First-principles data

Compound, Space group, Case, observed, Theory, Remark, Result
pyrochlore Ca2Ta2O7, -, "Ga_Ca, sublattice concentration 1/8", -, SevenNet-l3i5 (machine-learned potential), -, substitutional energy 3.81 eV
monoclinic SrCu12, C2/m, -, -, BEEF-vdW, -, DOS within ~0.4 eV of E_F 0.319 states/eV per atom
tetragonal Ti2Co2Cu2GaIn, P-4m2, -, -, PBEsol, -, computed energy gap 0.00 eV
perovskite SrFeO3, -, "K_Sr, sublattice concentration 1/8", -, MVS, doubtful, total spin magnetic moment of the cell 31.21 μB
monoclinic SrHfV2O8, C2/m, "N_O (site 2 of 3), sublattice concentration 1/32", -, HSE06, -, computed largest E_g near the Fermi energy 2.145 eV; computed E_LUMO − E_HOMO 2.145 eV; total spin magnetic moment of the cell 1 μB; highest spin moment of any atom 0.610 μB
TiVNi2SiGe3, C2/m, -, -, r2SCAN, -, average nearest-neighbor distance around Si (CN = 12) 2.672 Å; average nearest-neighbor distance around Ge (CN = 12) 2.672 Å
Li2MgGeTe4, I-4, "Br substituting for Te, 1 in 16", -, r2SCAN, -, total spin magnetic moment of the cell 1 μB; highest spin moment of any atom 0.253 μB
double perovskite Sr2AlTaO6, Fm-3m, "Zn_Al, sublattice concentration 1/4", -, r2SCAN, -, computed largest E_g near the Fermi energy 3.866 eV; computed E_LUMO − E_HOMO 0.000 eV
BiSbSeTe2, -, "Ge_Sb in a sheet, sublattice concentration 1/7", -, r2SCAN, "doubtful: the moment doesn't fit the electron count, so bands are partly filled on this k-mesh", total spin magnetic moment of the cell 0.509 μB; highest spin moment of any atom 0.059 μB
tetragonal BaCaBi, P4/nmm, -, -, PBEsol, -, DOS within ~0.4 eV of E_F 1.183 states/eV per atom; G_VRH 8.74 GPa; Hill-averaged Young's modulus 23.70 GPa; elastic tensor component C11 42.20 GPa; elastic tensor component C12 18.96 GPa; elastic tensor component C13 18.43 GPa
orthorhombic MgLa2, Fmmm, -, -, PBEsol, -, V/N 31.4 Å³ per atom
Nb5V, C2/m, "(100) surface, 19.4 Å film", -, PBEsol, -, DOS within ~0.2 eV of E_F 1.346 states/eV per atom
monoclinic Ag3BiTe4, C2/m, "Ag_Te^0 (next to 5 Ag and 1 Bi), 24-site supercell", -, r2SCAN, -, average outward breathing displacement of the defect's nearest neighbours -0.072 Å; displacement d_max of the most displaced host atom 0.260 Å
tetragonal BaAl2Ge2, I4/mmm, -, volume 23.56 Å³/atom (diffraction), r2SCAN, doubtful: it relaxed to a cell whose proportions differ from the given one's by over 8%, V/N 23.7 Å³ per atom
tetragonal Y3PdCu2, P4/mmm, -, -, PET-OMat-S (machine-learned potential), without LO-TO splitting, highest-frequency Γ mode without LO–TO splitting 156 1/cm
trigonal ScIn2N3, P3m1, "V_In^0 (site 2 of 2), 24-site supercell", -, PBEsol, doubtful: the cell isn't fully relaxed, total spin magnetic moment of the cell 2.996 μB; highest spin moment of any atom 0.487 μB